Simulation summary

With MS2, we obtain for Ca3WO6 (P21/c) an atomic volume of 12.8 Å³ per atom. Experimentally, it has a volume of 12.91 Å³/atom (diffraction).

Calculations on the europium indium arsenide EuIn$_2$As$_2$ (P6$_3$/mmc, no. 194) with r2SCAN yield an atomic volume of 27.8 Å³ per atom. When EuIn2As2 (P63/mmc) is measured, the volume is 27.42 Å³/atom (90 K, diffraction).

With MS2, we obtain for CsYZnSe3 (Cmcm) an atomic volume of 30.3 Å³ per atom. Experiment gives it a volume of 29.82 Å³/atom (153 K, diffraction).

With r2SCAN, we obtain for stibnite Sb2S3 (Pnma) an atomic volume of 26.0 Å³ per atom. Experimentally, it has a volume of 24.36 Å³/atom (diffraction).